First-principles data

optB88-vdW gives the (101) surface of Hf2TiRh3 in P4/mmm (8.8 Å film) a D(E) averaged from about 0.2 eV below to about 0.2 eV above E$_F$ of 0.928 states/eV per atom. DFT (LDA) predicts that HfZrAl in P63/mmc has a formation energy from the elements of -0.33 eV/atom. DFT-HSE06 predicts that the (001) surface of Au2Cu in I4/mmm (21.9 Å film) (remark: doubtful: it includes the strain energy of another functional's geometry) has a specific surface energy of 0.78 J/m². DFT-r2SCAN gives Hf5Co4Zn in P4/mmm (remark: doubtful) a B$_0$ of 144 GPa. Measurements on KNbO3 (P4mm) find a volume of 12.98 Å³/atom (diffraction). DFT-r2SCAN gives cubic KNbO$_3$ a volume per atom of 12.8 Å^3/atom. PET-OMat-S (machine-learned potential) predicts that Au2 Bi1 Mg1 in P4/mmm, tetragonal has a c$_{44}$ of 26.50 GPa and a Poisson's ratio ν$_H$ in the Hill approximation of 0.409. HISS predicts that TiTaSb in I4/mmm has a D(E) averaged from about 0.4 eV below to about 0.4 eV above E$_F$ of 0.425 states/eV per atom. PET-MAD-S 1.6 (machine-learned potential) gives Si substituting for Sb (4-fold site) in La2Ni4GeSb3 in P-4m2 (1 in 12) a substitutional energy of -0.32 eV. LAK gives CdZn2S2Te in Imm2 (remark: doubtful: it includes the strain energy of another functional's geometry) a formation energy from the elements of -0.84 eV/atom. DFT-PBEsol predicts that Co1 Ni1 Ru1 in C2/m, monoclinic has a magnetic moment per atom of 0.42 Bohr magnetons per atom. r2SCAN-L predicts that the (1 0 0) Al2 As5 Ga1 In2 surface in C2, monoclinic (9.2 Å film) has an electron affinity (EA) of 3.61 eV. DFT-PBEsol predicts that the (1 0 0) Mn1 Pt2 Zr1 surface in I$\bar{4}$m2, tetragonal (5.9 Å film) has a specific surface energy of 2.39 J/m². DFT-HSE06 gives Au substituting for Rh (13-fold site) in YSc2Rh3 in P4/mmm (1 in 12) a D(E) averaged from about 0.4 eV below to about 0.4 eV above E$_F$ of 0.339 states/eV per atom. DFT-HSE06 predicts that Nb at the Mo position (Nb$_\text{Mo}$) in Mo1 Te8 V2 W1 in P3m1, trigonal (1 in 4) (remark: doubtful: the moment doesn't fit the electron count, so bands are partly filled on this k-mesh) has a calculated energy separation between the highest filled and lowest empty states of 0.000 eV, a total magnetic moment per cell of 8.5 μB and a maximum spin magnetic moment on a single atom of 1.402 μB. MACE-MPA-0 (machine-learned potential) gives Fe1 Sb1 Se1 in P2$_1$/c, monoclinic a formation energy from the elements of -0.26 eV/atom. GAM gives the (0 1 0) Au4 Cu5 Zn1 surface in C2/m, monoclinic (3.9 Å film) (remark: doubtful: it includes the strain energy of another functional's geometry) a specific surface energy of 0.96 J/m². DFT-HSE06 gives Hf2AgS4 in Fd-3m a formation energy from the elements of -1.40 eV/atom. vdW-DF3-opt2 gives Pb at the In position (PbIn) in In3 Te4 in P$\bar{4}$3m, cubic (1 in 12) a D(E) averaged from about 0.4 eV below to about 0.4 eV above E$_F$ of 0.445 states/eV per atom. DFT-HSE06 predicts that the (0 0 1) Ag1 Pd4 surface in Immm, orthorhombic (13.8 Å film) has a calculated energy gap of 0.00 eV. DFT-r2SCAN gives Mg1 S8 Sr3 Y3 in R$\bar{3}$m, rhombohedral a unit cell dimension a of 7.958 Å and a c lattice constant of 20.43 Å. SCAN+rVV10 predicts that S substituting for O (next to 4 La) in La2Ir2O7 in Fd-3m (1 in 28) (remark: doubtful: it includes the strain energy of another functional's geometry) has a substitutional energy of 7.07 eV. r2SCAN+rVV10 gives a neutral missing Ni atom (VNi) (next to 6 Cu, 2 Ga and 4 Ni) in Cu2 Ga1 Ni3 in Cmmm, orthorhombic (36-atom cell, from the pure elements) an E$_f$ of 1.30 eV. RS-DDH predicts that S substituting for Se in Lu2MnSe4 in Fd-3m (12.5% S) has a calculated widest band gap in the vicinity of the Fermi level of 1.513 eV, a calculated energy separation between the highest filled and lowest empty states of 1.513 eV, a total magnetic moment per cell of 10 μB and a maximum spin magnetic moment on a single atom of 4.441 μB. DFT-PBEsol predicts that Sr2Ni4Mg5Zn in Cmmm has a volume per atom of 19.4 Å^3/atom. DFT-r2SCAN predicts that Li at the Cd position (LiCd) in As1 Cd1 Sb1 Sn1 in R3m, rhombohedral (1 in 7) has a substitutional energy of -0.09 eV. DFT-HSE06 gives Al6 Cu1 Ni1 Rh4 in C2/m, monoclinic a volume per atom of 13.0 Å^3/atom. DFT-HSE06 predicts that Cs1 O4 Os1 Rb2 in I$\bar{4}$m2, tetragonal has a maximum spin magnetic moment on a single atom of 0.618 μB. DFT-HSE06 predicts that P at the Ge position (PGe) (site 2 of 6) in Ge6 Pb1 Si5 in P3m1, trigonal (1 in 18) (remark: doubtful: it includes the strain energy of another functional's geometry) has a substitutional energy of -0.20 eV. DFT-HSE06 gives Te at the I position (TeI) (5-fold site) in I6 K2 Pt1 in P4/mnc, tetragonal (1 in 24) a total magnetic moment per cell of 1 μB and a maximum spin magnetic moment on a single atom of 0.461 μB. DFT-PBEsol gives a neutral Cu antisite on the Si site (CuSi) (3-fold site) in Ca2 Cu4 La1 Si4 in Immm, orthorhombic (33-atom cell) a D(E) averaged from about 0.4 eV below to about 0.4 eV above E$_F$ of 0.459 states/eV per atom. vdW-DF-cx gives Hf5ZrC3N3 in Amm2 a D(E) averaged from about 0.4 eV below to about 0.4 eV above E$_F$ of 0.226 states/eV per atom. r2SCAN+rVV10 predicts that Li at the Si position (LiSi) in B20 FeSi (1 in 16) (remark: doubtful: the moment doesn't fit the electron count, so bands are partly filled on this k-mesh) has a total magnetic moment per cell of 20.07 μB and a maximum spin magnetic moment on a single atom of 1.936 μB.